Calculated properties

According to DFT-HSE06, Ti2SbBi (R-3m) has a volume per atom of 22.2 Å³ per atom.
According to r²SCAN+rVV10, Sn$_2$PtTe$_6$ (tin platinum telluride) (P$\bar{3}$m1) has an electronic density of states near the Fermi level (within about 0.2 eV) of 0.331 states/eV per atom, a Hill shear modulus of 13.79 GPa, an aggregate Young's modulus Y (VRH) of 36.49 GPa, a second-order elastic constant C$_{11}$ of 92.03 GPa, a second-order elastic constant C$_{12}$ of 39.96 GPa and a second-order elastic constant C$_{13}$ of 19.98 GPa.
At the MS2 level, NbMo5Ir2 (P-4m2) (remark: doubtful: it includes the strain energy of another functional's geometry) shows an enthalpy of formation of -0.12 eV/atom.
According to DFT-PBEsol, FeCoIn (P63/mmc) has a volume per atom of 13.8 Å³ per atom.
At the DFT-PBEsol level, ZrCrSi$_4$C$_6$ (Pmm2) (-3% uniaxial strain along [001]) shows a volume per atom of 11.1 Å³ per atom.
According to MACE-MPA-0 (machine-learned potential), the Ti-W-Ir compound Ti$_5$WIr$_4$ (P4/mmm) (remark: without LO-TO splitting) has a highest Γ-point phonon frequency of 290 cm⁻¹.
At the DFT-HSE06 level, Ag5Al4 (Immm) shows a calculated energy gap of 0.00 eV.
At the DFT (LDA) level, B$_2$SbAs (Cm) (Cm order with 56% unlike pairs) (remark: doubtful: it includes the strain energy of another functional's geometry) shows a total energy minus that of the Cm configuration in which 44% of pairs are unlike of -10.52 meV atom⁻¹.
At the PET-MAD-S 1.6 (machine-learned potential) level, Sc$_3$AlIn$_2$F$_{14}$ (scandium aluminum indium fluoride) (Imm2) shows an enthalpy of formation of -3.67 eV/atom.
At the DFT-r2SCAN level, Na2Cd2PSb (R3m) shows a second-order elastic constant C$_{44}$ of 24.89 GPa, a Hill-averaged Poisson ratio of 0.283, an aggregate compressional wave velocity V$_P$ of 3.881 km s⁻¹, a v$_t$ (polycrystal) of 2.135 km s⁻¹ and a Debye temperature from elastic constants of 243.3 K.
According to MACE-MPA-0 (machine-learned potential), the Ru-Pt compound RuPt$_8$ (I4/mmm) has a volume per atom of 15.4 Å³ per atom.
According to PBEsol+DMFT, the Ni-In compound NiIn$_4$ (Im$\bar{3}$m) has a calculated energy gap of 0.00 eV.
According to DFT-PBEsol, Na$_4$CdAs$_2$ (sodium cadmium arsenide) (R$\bar{3}$m) has a hole conductivity effective mass (directional harmonic mean) of 0.611 m₀, a Hill shear modulus of 10.89 GPa, an aggregate Young's modulus Y (VRH) of 28.04 GPa, a second-order elastic constant C$_{11}$ of 42.48 GPa and a second-order elastic constant C$_{12}$ of 10.44 GPa.
At the DFT-r2SCAN level, the Sr-Li-Cu compound SrLi$_2$Cu (Cmcm) shows a calculated energy gap of 0.00 eV.
At the mBEEF level, the Ta-Ir compound TaIr$_2$ (Fd$\bar{3}$m) shows a volume per atom of 15.3 Å³ per atom.
According to DD-RSH-CAM, SO$_3$ (P2$_1$/c) (+2% uniaxial strain along [001]) has a calculated minimum direct band gap of 10.85 eV.
At the DFT-PBEsol level, the Fe-Pt-Zn compound FePt$_2$Zn (P4/mmm) shows a lattice parameter along the a axis of 2.769 Å, a c-axis lattice parameter of 7.156 Å, a ρ$_{calc}$ of 15.48 g/cm³ and a nearest-neighbor distance averaged over all atoms of 2.644 Å.
At the revM06 level, SnPb$_2$STe$_2$ (Imm2) shows a calculated minimum direct band gap of 1.734 eV.
According to EAM (force field), Ti2CoCuAl4 (R-3m) has a volume per atom of 16.1 Å³ per atom.
According to r²SCAN+rVV10, Zr$_2$C$_3$ (zirconium carbide) (Cmcm) has an enthalpy of formation of -0.23 eV/atom.
At the SevenNet-0 (machine-learned potential) level, AgCuZnGeTe$_4$ (I$\bar{4}$) (+2% biaxial strain in the (001) plane) shows a strain energy per atom of 2.483 meV atom⁻¹ and a ⟨σ$_∥$⟩ (tension positive) of 0.654 GPa.
At the AM05 level, Mg$_2$SnGeP$_4$ (I$\bar{4}$) shows an enthalpy of formation of -0.24 eV/atom.
According to mBEEF, Sn7S6Se (R-3) (remark: doubtful: it includes the strain energy of another functional's geometry) has an enthalpy of formation of -0.31 eV/atom.
According to MS1, LiS (lithium sulfide) (P6$_3$/mmc) has a volume per atom of 16.3 Å³ per atom.
According to PET-OMat-S (machine-learned potential), SrTa$_4$O$_{11}$ (strontium tantalum oxide) (P6$_3$22) (at 8 GPa) has a volume per atom of 12.9 Å³ per atom. As measured, SrTa4O11 (P6322) at ambient pressure has a volume of 13.05 Å³/atom (295 K, diffraction).
At the rVV10 level, NbHfPt2Se8 (C2/m) shows an enthalpy of formation of -0.66 eV/atom.
According to DFT-HSE06, Ag4Cl2IBr (C2) has a volume per atom of 30.5 Å³ per atom.
According to MACE-MPA-0 (machine-learned potential), Fe$_2$Si (iron silicide) (P$\bar{3}$m1) (+1% biaxial strain in the (0001) plane) has a strain energy per atom of 3.096 meV atom⁻¹ and a ⟨σ$_∥$⟩ (tension positive) of 4.421 GPa.
At the OFR2 level, Fe5Si (P-62m) (+1% biaxial strain in the (0001) plane) shows an electronic density of states near the Fermi level (within about 0.2 eV) of 1.167 states/eV per atom, a spin polarization near the Fermi level of 28.83 %, a largest local spin magnetic moment μ$_{spin}$ of 1.247 Bohr magnetons, a strain energy per atom of 3.556 meV atom⁻¹ and a ⟨σ$_∥$⟩ (tension positive) of 5.346 GPa.
According to HSEsol, CsGaBr$_6$ (cesium gallium bromide) (P1) has a calculated minimum direct band gap of 3.473 eV.
According to rVV10, C$_{20}$H$_{10}$N$_4$O$_2$ (P$\bar{1}$) (at 4 GPa) has a calculated energy gap of 1.01 eV.
At the WC level, Cu$_4$Sc$_4$Se$_7$S (Imm2) (on the lattice of Cu4In4Se7S) shows a hole conductivity effective mass (directional harmonic mean) of 1.034 m₀.